Calculated properties

Task: estimate the DFT-PBEsol result for Hf2Au3Zn (P4mm).
Answer: intraband plasma frequency ω_p (isotropic average) 3.807 eV, in-plane Drude plasma frequency 4.073 eV, intraband plasma energy for polarisation parallel to the c axis 3.211 eV, ρ × λ (directional average) 13.23 10⁻¹⁶ Ω m², basal-plane ρλ 11.56 10⁻¹⁶ Ω m² and (ρλ)_c 18.62 10⁻¹⁶ Ω m²

Q: What does DFT (r2SCAN) give for Zr3PtRh2Zn3 (P-62m)?
A: The N(E) within ~0.2 eV of E_F is 0.684 states/eV per atom, the G_Hill is 44.30 GPa, the aggregate Young's modulus Y (VRH) is 121.4 GPa, the elastic stiffness c11 is 216.3 GPa, the elastic stiffness c12 is 136.0 GPa and the elastic stiffness c13 is 132.3 GPa.

Task: estimate the rVV10 result for WMo2S2Se4 (Cm).
Answer: atomic volume 20.4 A^3/atom

Q: What does hybrid DFT (HSE06) give for ceria (CeO2) (Fm-3m) (-0.75% uniaxial strain along [001])?
A: The calculated lowest direct bandgap is 3.657 eV.
As measured, unstrained CeO2 (cubic fluorite, Fm-3m) has a smallest direct gap of 3.27 eV (powder, UV-vis absorption).

Task: estimate the hybrid DFT (HSE06) result for LuScB2O6 (R-3) (-1% strain applied along the [0001] axis) (remark: without LO-TO splitting).
Answer: ω_max(Γ) 1266 1/cm

Task: estimate the DFT-PBEsol result for NaBO2 (Cmc21) (+1.5% uniaxial strain along [010]).
Answer: energy relative to the unstrained structure 0.505 meV/atom and uniaxial tensile stress (negative in compression) 0.848 GPa

Task: estimate the hybrid DFT (HSE06) result for Cs3Ag2Br (P4/mmm).
Answer: calculated density 4.225 g/cm³, mean nearest-neighbor separation 3.857 Å, length of lattice vector a 4.466 Å, cell length c 13.68 Å and mean distance between the bromine site and the 8 closest atoms 3.808 Å

Task: estimate the revM11 result for Sr2CdSb2 (Cmc21).
Answer: calculated energy band gap 5.13 eV

Task: estimate the DFT (r2SCAN) result for FrAu2CuSe2 (C2/m) (+1% strain applied along the [010] axis).
Answer: longest Fr bond length in the first coordination shell 4.627 Å

Task: estimate the WC result for Ti5Nb3 (P4/mmm) (remark: doubtful: it includes the strain energy of another functional's geometry).
Answer: ΔH_f 0.07 eV atom⁻¹

Task: estimate the CAM-B3LYP result for B2PSb (R3m) (+1.5% axial strain along [0001] at fixed cross-section).
Answer: calculated energy band gap 4.08 eV

Task: estimate the PET-OMat-S (machine-learned potential) result for TaNb5Co2 (I4/mmm) (remark: without LO-TO splitting).
Answer: ω_max(Γ) 222 1/cm